Simulation summary

| Formula | Space group | System | Method | Remark | Result | lab value |
|---|---|---|---|---|---|---|
| Heusler Co2MnSi | No. 225 | - | r2SCAN | - | lowest zone-center optical phonon frequency (negative if imaginary) 275.6 cm-1 | - |
| AsSbSe3 | - | 2D slab | PBEsol | - | calculated lowest direct bandgap 0.914 eV | - |
| Li2In3Sn2Pb | Pmmm | +0.75% biaxial strain in the (001) plane | PET-MAD-S 1.6 (machine-learned potential) | - | energy difference ΔE with respect to the unstrained lattice 0.521 meV per atom; direction-averaged in-plane stress σip (positive for tension) 0.454 GPa | - |
| CaBi2O4 | Imma | - | PBE | - | cell volume per atom 17 Å^3/atom | - |
| Ti2V2Si3Hf | No. 6 | - | PBE | - | cell volume per atom 15 Å^3/atom | - |
| Pb2SnTiO6 | No. 99 | - | PBEsol | - | average electron effective mass 0.49 m_e | - |
| Rb2PbO3 | No. 63 | -0.8% uniaxial strain parallel to [100] | PBE+D3 | - | energy difference ΔE with respect to the unstrained lattice 0.249 meV per atom; axial stress under uniaxial loading (tensile positive) -0.486 GPa | - |
| ThCr2Si2-type LaCo2Si2 | I4/mmm | - | r2SCAN | doubtful: it includes the strain energy of another functional's geometry | heat of formation -0.7 eV per atom | - |
| L12 Ni3Fe | No. 221 | +1% uniaxial strain parallel to [001] | PBE | - | magnetic moment per atom 1.2 μ_B/atom | unstrained Ni3Fe (Cu3Au type, Pm-3m): saturation moment per atom = 1.2 μB (ordered, approximate) |
| Tl3Pb | No. 194 | - | PET-OMAD-S (machine-learned potential) | - | heat of formation 0.0 eV per atom | - |
| SnS (stannous sulfide) | No. 187 | - | AM05 | - | calculated Eg 0.0 eV | SnS (phase not stated): band gap = 1.1 eV (indirect, bulk) |
| ordered Sn0.5Ge0.5S2 | No. 156 | - | r2SCAN+D3(BJ) | - | cell volume per atom 21 Å^3/atom | - |
| Rb2Ni3ZrF12 | R-3m | - | PBE+U | - | heat of formation -3.0 eV per atom | - |
| Mg4As2Se | No. 123 | - | PET-OMat-S (machine-learned potential) | without LO-TO splitting | top zone-centre optical mode 282 cm-1 | - |
| La3Si2N3O4 | Immm | +2.25% biaxial strain in the (001) plane | PBE | doubtful | directional harmonic mean hole mass ⟨1/mh*⟩⁻¹ 2.086 m_e | - |
| Ti2AgCu3Al2 | No. 6 | (010) in-plane biaxial strain of -4.5%, no out-of-plane cell relaxation | PET-OMat-S (machine-learned potential) | - | energy difference ΔE with respect to the unstrained lattice 57.92 meV per atom; direction-averaged in-plane stress σip (positive for tension) -15.95 GPa | - |
| Pt2Ni3Ge2Si3 | No. 156 | - | PET-OMat-S (machine-learned potential) | - | heat of formation -0.1 eV per atom | - |
| ZrSiO4 | F-43m | - | WC | doubtful: it includes the strain energy of another functional's geometry | heat of formation -3.0 eV per atom | ZrSiO4 (zircon, I41/amd): formation enthalpy = -2033.4 kJ/mol (298 K) |
| HfZr2CN2 | No. 107 | biaxially strained by +1.6% in the (001) plane | MACE-MPA-0 (machine-learned potential) | - | energy difference ΔE with respect to the unstrained lattice 10.55 meV per atom; direction-averaged in-plane stress σip (positive for tension) 8.330 GPa | - |
| Pb2SO5 | C2/m | - | r2SCAN | - | average electron effective mass 0.59 m_e | - |
| LuGa2AlO6 | No. 8 | - | PBEsol | - | cell volume per atom 12 Å^3/atom | - |
| Pr3ZnC | No. 221 | - | SevenNet-l3i5 (machine-learned potential) | without LO-TO splitting | top zone-centre optical mode 232 cm-1 | - |
| ZrMoTe4 | P2/m | - | r2SCAN | doubtful: it includes the strain energy of another functional's geometry | heat of formation -0.5 eV per atom | - |
| YScO3 (yttrium orthoscandate) | No. 194 | biaxially strained by +3% in the (0001) plane | PBE | - | cell volume per atom 14 Å^3/atom | - |
| Ni2P (dinickel phosphide) | No. 189 | in the unit cell of Mn2P | PBEsol | - | DOS within ~0.2 eV of EF 0.680 states/eV per atom | - |
| ordered WSe0.75Te1.25 | No. 6 | biaxially strained by +1% in the (001) plane | r2SCAN+D3(BJ) | - | cell volume per atom 24 Å^3/atom | - |
| CsPbCl2Br perovskite | No. 123 | - | PBEsol+D3(BJ) | without LO-TO splitting | top zone-centre optical mode 150 cm-1 | - |
| β-lithium aluminide | No. 227 | +2% uniaxial strain parallel to [001] | PET-OMAD-S (machine-learned potential) | - | lowest zone-center optical phonon frequency (negative if imaginary) 258.3 cm-1 | - |
| MoSTe | No. 160 | biaxially strained by +3% in the (0001) plane | PBE+D3(BJ) | without LO-TO splitting | top zone-centre optical mode 396 cm-1 | - |
| HfSnS4 | No. 115 | - | revTPSS | doubtful | DOS within ~0.2 eV of EF 0.081 states/eV per atom | - |
| InGaNAs | R3m | +1.2% biaxial strain in the (0001) plane | PET-MAD-S 1.6 (machine-learned potential) | - | cell volume per atom 19 Å^3/atom | - |
| CsBe2BO3F2 | R32 | - | SevenNet-l3i5 (machine-learned potential) | - | cell volume per atom 14 Å^3/atom | volume = 13.58 Å³/atom (293 K, diffraction) |